First-principles data

[GGA-PBEsol] CsNa2AsSe4 in I-42m: computed lowest direct band-gap energy E_dir = 1.193 eV
[HSE] cubic pyrochlore Ca2Ta2O7, +0.8% uniaxial strain along [111]: computed lowest direct band-gap energy E_dir = 3.759 eV, directional harmonic mean hole mass ⟨1/m_h*⟩⁻¹ = 1.665 m_0, strain energy = 0.659 meV per atom, uniaxial stress σ (positive in tension) = 2.305 GPa
[DSH] SnO in Pca21, -1.5% uniaxial strain along [100]: computed lowest direct band-gap energy E_dir = 3.097 eV, optical transition energy (median) = 5.312 eV [experiment: unstrained SnO (P4/nmm): smallest direct gap = 2.27 eV]
[vdW-DF-cx] TlPbBr3 in Pnma: computed lowest direct band-gap energy E_dir = 2.816 eV
[HSE] BaTi2O5 in Pnma: computed lowest direct band-gap energy E_dir = 4.685 eV
[r²SCAN] cubic KTaO3, +1% biaxial strain in the (110) plane: computed lowest direct band-gap energy E_dir = 3.140 eV [experiment: unstrained KTaO3 (Pm-3m): smallest direct gap = 4.15 eV (295 K, spectroscopic ellipsometry)]
[HSE] Sr3SnS4 in Pm-3m: computed lowest direct band-gap energy E_dir = 0.833 eV
[HSE] Hg7O3Cl2 in Pbcm, -1% biaxial strain in the (001) plane: computed lowest direct band-gap energy E_dir = 1.940 eV, strain energy = 0.976 meV per atom, mean in-plane stress (negative in compression) = -0.662 GPa
[HSE] ZnB2SiO6 in R-3, on the lattice of NiB2SiO6: computed lowest direct band-gap energy E_dir = 7.644 eV
[HSE] YAlO2S in P4mm, -2.4% biaxial strain in the (001) plane: computed lowest direct band-gap energy E_dir = 4.644 eV, optical transition energy (median) = 9.615 eV, strain energy = 18.41 meV per atom, mean in-plane stress (negative in compression) = -8.601 GPa
[HSE] RaPtCl6 in R-3m, -0.75% biaxial strain in the (0001) plane: computed lowest direct band-gap energy E_dir = 2.996 eV, optical transition energy (median) = 8.899 eV, strain energy = 0.379 meV per atom, mean in-plane stress (negative in compression) = -0.166 GPa
[r²SCAN] TlPbCl3 in Pnma: computed lowest direct band-gap energy E_dir = 3.523 eV
[HSE06+D3] C8H6S2 in P21/c, +0.75% uniaxial strain along [001]: computed lowest direct band-gap energy E_dir = 3.590 eV, directional harmonic mean hole mass ⟨1/m_h*⟩⁻¹ = 4.979 m_0, strain energy = 0.032 meV per atom, uniaxial stress σ (positive in tension) = -0.010 GPa
[HSE] Cu2SrSnSe4 in I-42m, at 4 GPa: computed lowest direct band-gap energy E_dir = 1.126 eV
[HSE] AuGaS2 in I-42d, on the lattice of AgGaS2: computed lowest direct band-gap energy E_dir = 1.041 eV, optical transition energy (median) = 6.174 eV
[r2SCAN+rVV10] ZrTi3Ni4In2Sb2 in C2: computed lowest direct band-gap energy E_dir = 0.533 eV